{"formula": "Ag3 Li1 Pd2", "sg": "Cmmm", "case": "(1 1 0) surface plane", "xc": "r2SCAN meta-GGA", "γ_surf [J m-2]": 1.16}
{"formula": "C3 Ti4", "sg": "C2/m", "case": "(3 1 1) surface plane", "xc": "r2SCAN meta-GGA", "γ_surf [J m-2]": 2.37}
{"formula": "K1 Na1 O3 Te1", "sg": "P-3", "case": "gap: HSE06", "xc": "the Bethe-Salpeter equation (on r2SCAN's bands, from HSE06's gap)", "energy of the lowest optically active exciton (with E_g from HSE06) [eV]": 3.37}
{"formula": "PdRh2Te6", "sg": "C2/m", "xc": "a learned potential, on slabs that it relaxed and DFT didn't", "mean surface energy γ of the equilibrium morphology (slabs relaxed by ML force field, not by DFT) [J m-2]": 0.70, "Wulff area fraction of the main facet family from slabs relaxed with a machine-learning potential but not with DFT [%]": 40, "equilibrium morphology flatness from MLFF-optimised slabs without DFT re-optimisation": 2.064, "Wulff shape elongation (MLIP-relaxed slabs, no DFT relaxation)": 1.02, "ECS sphericity from MLFF-relaxed slabs without DFT relaxation": 0.85}
{"formula": "Mg1 O1", "xc": "r2SCAN+U", "V/N [Å^3/atom]": 9.3, "experiment": "volume 9.35 Å³/atom (300 K, diffraction)"}
{"formula": "Li1 Nd1 O6 Ti2", "sg": "Pmc21", "xc": "r2SCAN meta-GGA", "bulk modulus [GPa]": 142}
{"formula": "Ge3 Mo5", "sg": "I4/mcm", "case": "(1 1 2) surface plane", "xc": "r2SCAN meta-GGA", "E_vac − E_F [eV]": 4.17}
{"formula": "perovskite NdLuO3", "xc": "HSE06 hybrid DFT", "mass density [g/cm3]": 8.54, "ΔE vs. competing phases [meV/atom]": 30}